First-principles data

compound  symmetry  case  functional  remark  result  experiment
MoS8W3  Pmm2  biaxially strained by -1.2% in the (010) plane  GFN1-xTB (tight binding)  -  calculated direct gap Eg,dir 1.731 eV  Mo0.25W0.75S2 (alloy, P63/mmc): band gap 2.27 eV (1 layer, 300 K, scanning tunnelling spectroscopy)
HfTi2TaSi8  Pm  at 6 GPa  r²SCAN  -  longest Ta–neighbour distance in the first coordination sphere 2.783 Å; ΔV/V0 -3.910 %  -
AlInSe3  C2/m  -  PBEsol  -  V/N 24 Å^3/atom  -
Al2MgO6Si  P-3m1  biaxially strained by +3% in the (0001) plane  r²SCAN  -  directionally averaged hole effective mass (harmonic mean) 1.378 mₑ  -
Ge2SbScO5  P3m1  -  PBE  -  density of states within about 0.2 eV of the Fermi energy 0.230 states/eV per atom  -
Ge4TiV  F222  -  PBE  -  V/N 15 Å^3/atom  -
wurtzite CdS  -  -  rSCAN  -  conduction-band effective mass 0.14 mₑ  electron mass 0.204 m_e
α-Li3N  -  -  PBE0  -  calculated direct gap Eg,dir 2.949 eV  -
O6Sr2TiZr  P4/mmm  10 GPa  PBE  -  V/N 13 Å^3/atom  -
CaCu5  P6/mmm  -  SCAN  -  V/N 15 Å^3/atom  -
TaNbC2  Imma  -  SevenNet-0 (machine-learned potential)  -  bulk modulus B 306 GPa  -
CdSnAs2  P-4m2  -  r2SCAN+D3(BJ)  -  V/N 28 Å^3/atom  -
SiGe  Pmm2  -  LDA  -  cell length a 3.906 Å; b-axis length 11.71 Å; c 5.495 Å; mass density 3.993 g/cm^3; average distance from each atom to its closest neighbor 2.369 Å; shortest Ge–neighbor distance in the first coordination shell 2.382 Å  -
PdPtSe4  P2/m  -  rSCAN  doubtful: it includes the strain energy of another functional's geometry  ΔHf -0.4 eV/atom  -
Mg3Zn4O7  Cm  Cm order with 48% unlike pairs  PBEsol  -  V/N 12 Å^3/atom  -
B20 FeSi  -  uniaxially strained by -1% along [001]  HSEsol  doubtful: the k-points may have missed a band edge, or a crossing of bands  calculated direct gap Eg,dir 1.369 eV  unstrained FeSi (cubic FeSi (B20), P213): smallest direct gap 0.07 eV (single crystal, 7 K, spectroscopic ellipsometry)
AgAuTi6  P4/mmm  ordered P4/mmm structure with 33% unlike-atom pairs  optB86b-vdW  doubtful: it includes the strain energy of another functional's geometry  energy relative to the ordered Fm-3m structure 1.486 meV/atom  -
AlAuHf2O6  Pmm2  5 GPa  PBEsol  -  cell length a 3.514 Å; b-axis length 8.894 Å; mass density 8.972 g/cm^3; average distance from each atom to its closest neighbor 1.961 Å  -
Ba2TiSnO6  P4/mmm  -1.5% biaxial strain in the (001) plane  HSE06  -  calculated VBM–CBM gap 3.3 eV  -
hcp Sc  P63/mmc  -  PBE  -  V/N 25 Å^3/atom  volume 24.97 Å³/atom (diffraction)
AsCa6N2P  P4/mmm  -  PET-OMat-S (machine-learned potential)  -  V/N 21 Å^3/atom  -
AlAs6B5  Amm2  -  PET-OMat-S+D3(BJ) (machine-learned potential)  -  lowest zone-center optical phonon frequency (negative if imaginary) -150.9 cm⁻¹  -
Cu2GaInO4  P-6m2  +1.5% axial strain along [0001] at fixed cross-section  PBEsol  -  calculated direct gap Eg,dir 0.625 eV  -
Ni3Fe  I4/mmm  -  PBEsol  -  V/N 11 Å^3/atom  Ni3Fe (Pm-3m): volume 11.14 Å³/atom (diffraction)